Simulation summary

ScBi3Ru2O9 (space group C2/m), at 20 GPa / DFT (PBEsol) (remark: doubtful) / volume 11.3 Å³ per atom
IrSr₆O (space group P3̄1m) / HSE06 hybrid DFT / elastic constant C33 61.17 GPa / elastic constant C44 4.85 GPa / Poisson's ratio (Hill average) 0.326 / longitudinal speed of sound in a polycrystal 2.626 km/s / transverse speed of sound in a polycrystal 1.336 km/s / elastic Debye temperature 129.8 K
Pd₄RhSc₅ (space group P4/mmm), +2% biaxial strain in the (100) plane / r2SCAN meta-GGA / lattice constant c 16.75 Å / density 6.932 g/cm³ / mean distance to the nearest neighbour 2.856 Å / shortest distance from Rh to its first shell of neighbours 2.823 Å / longest distance from Rh to its first shell of neighbours 2.823 Å / strain normal to the (100) plane -1.836 %
Zr2PdLi3Al2 (space group P3m1), on the lattice of Zr2PdCu3Al2 / HSE06 hybrid DFT / calculated band gap 0.00 eV
C₅H₈NO₃PS (space group P2₁/c) / r2SCAN+D3(BJ) (remark: doubtful) / mean electron effective mass 8.28 electron masses
Ruddlesden-Popper Ba2SnO4 (space group I4/mmm) / HSE06 hybrid DFT / lattice constant a 4.155 Å / lattice constant c 13.26 Å / density 6.635 g/cm³ / mean distance to the nearest neighbour 2.229 Å [measured: a = 4.13, c = 13.27 Å (diffraction); Ba2SnO4 (I4/mmm): density = 6.4 g/cm³ (nanostructure, experimental, nanocrystalline powder, hydrostatic in toluene)]
6R-TaSe2 (space group R3m), -0.5% biaxial strain in the (0001) plane / rVV10 / density of states within about 0.2 eV of the Fermi level 0.662 states/eV per atom / energy relative to the unstrained cell 0.615 meV/atom / mean in-plane stress, positive in tension -0.834 GPa
Cd3S2Te (space group Cm), P1 order / HSE06 hybrid DFT / volume 28.6 Å³ per atom
TiZrSe₃Te (space group Cm), -3% biaxial strain in the (100) plane, other dimensions held / r2SCAN+rVV10 / density of states within about 0.2 eV of the Fermi level 0.210 states/eV per atom / energy relative to the unstrained cell 19.41 meV/atom / mean in-plane stress, positive in tension -4.127 GPa
MnSr₃O (space group Pm3̄m) / vdW-DF2 / lowest optical phonon at the zone centre (negative if imaginary) 80.17 cm⁻¹
K2ZnSnSe4 (space group I-42m) / DFT (PBEsol) / volume 26.5 Å³ per atom
NbRbCsCl₄Br₂ (space group I4̄m2), +1.5% uniaxial strain along [001] / r2SCAN meta-GGA / mean transverse strain -0.425 %